Calculated properties

hybrid DFT (HSE06) gives Fe on the Al site (site 2 of 2) in D022 NbAl3 [No. 139] (1 in 27) a substitution energy of 1.23 eV.

rev-vdW-DF2 predicts that La2H4BrCl [No. 10] has a hole mass (harmonic mean over directions) of 0.562 m_e and an energy of mixing from LaH2Br and LaH2Cl in the R-3m structure of 0.625 meV/atom.

DFT (r2SCAN) gives the (110) facet of HfPd5In4 [No. 123] (9.4 Å film) a mean distance to the nearest neighbour of 2.753 Å, a distance between the film's outermost nuclei of 7.397 Å and a shortest distance between two atoms of 2.671 Å.

DFT (LDA) predicts that Ta3V3Nb [No. 148] (remark: doubtful: it includes the strain energy of another functional's geometry) has an energy of mixing from Ta6Nb and V6Nb in the R-3 structure of 20.83 meV/atom.

hybrid DFT (HSE06) gives La3Pd2Pt2Ga4 [No. 71] a formation energy of -1.05 eV/atom.

DFT-PBEsol gives the (010) facet of Rh2B [No. 62] (7.5 Å film) a density of states within about 0.2 eV of the Fermi level of 1.039 states/eV per atom.

TM predicts that the (100) facet of YAu2Al2 [No. 139] (10.2 Å film) (remark: doubtful: it includes the strain energy of another functional's geometry) has a surface energy of 1.56 J/m2.

DFT (LDA) gives HfTiSi [No. 62] (remark: doubtful: it includes the strain energy of another functional's geometry) a formation energy of -0.75 eV/atom.

BLYP gives the (101) facet of MoCo3Al2 [No. 123] (5.2 Å film) a density of states within about 0.2 eV of the Fermi level of 0.833 states/eV per atom.

DFT (r2SCAN) gives the (100) facet of ordered In0.2Ga0.8P [No. 119] (5.9 Å film) an ionization energy of 5.42 eV.

PET-MAD-S 1.6 (machine-learned potential) gives Zn2Sn2P3Sb [No. 5] a formation energy of -0.21 eV/atom.

r2SCAN+D3(BJ) gives Te substituting for S in Ag2Bi2O2SSe [P4mm] (1 in 4) a lattice constant a of 3.967 Å, a lattice constant c of 9.426 Å, a mean distance from the doped site to its 4 nearest neighbours of 2.812 Å and a change in volume per atom of 2.440 %.

DFT-PBEsol gives La3YSi4 [Amm2] a density of states within about 0.4 eV of the Fermi level of 0.683 states/eV per atom, a shear modulus (Hill average) of 51.06 GPa, a Young's modulus (Hill average) of 125.2 GPa, a highest zone-centre vibration of the computed cell of 364.8 cm⁻¹, an energy of mixing from LaSi and YSi in the Cmcm structure of 8.010 meV/atom and a Poisson's ratio (Hill average) of 0.226.

DFT (r2SCAN) predicts that Hg on the In site (6-fold site) in In2Ga2S3Te [No. 6] (1 in 8) has a lattice constant a of 5.195 Å, a lattice constant b of 3.792 Å, a lattice constant c of 10.35 Å, a mean distance from the doped site to its 6 nearest neighbours of 3.052 Å and a change in volume per atom of 1.195 %.

SOGGA11 predicts that In on the Ga site (site 3 of 4) in Ga6PSb5 [No. 25] (1 in 24) (remark: doubtful: it includes the strain energy of another functional's geometry) has a substitution energy of 0.29 eV.

r2SCAN+rVV10 predicts that Sc2HfRu3 [No. 164] has a density of states within about 0.4 eV of the Fermi level of 0.610 states/eV per atom.

DFT-PBEsol gives orthorhombic CsH2AsO4 a volume of 15.6 Å³/atom. Measurements on CsH2AsO4 (Fdd2) find a volume of 15.72 Å³/atom (diffraction).

v2-sregTM predicts that the (11-20) facet of Fe2Co [No. 164] (7.9 Å film) has a net magnetic moment of 2.40 μB/atom.

GAM gives ZrTiSn [No. 139] (remark: doubtful) a net magnetic moment of 0.00 μB/atom.

DFT (r2SCAN) predicts that TaRu6Al5 [Cmmm] has a lattice constant a of 4.272 Å, a lattice constant b of 12.76 Å and a lattice constant c of 6.031 Å.

DFT (r2SCAN) predicts that the (11-20) facet of SrAs [No. 187] (12.0 Å film) has a surface energy of 0.85 J/m2.

hybrid DFT (HSE06) predicts that BeZnMg6S8 [No. 38] has a volume of 21.1 Å³/atom.

mTASK gives a neutral I-on-Li antisite in LiNi2IO6 [No. 146] (40-atom cell) a largest spin moment on one atom of 1.734 μB.

hybrid DFT (HSE06) gives WMoS2Te2 [R3m] a computed widest gap near the Fermi level of 0.613 eV and a computed gap between filled and empty levels of 0.613 eV.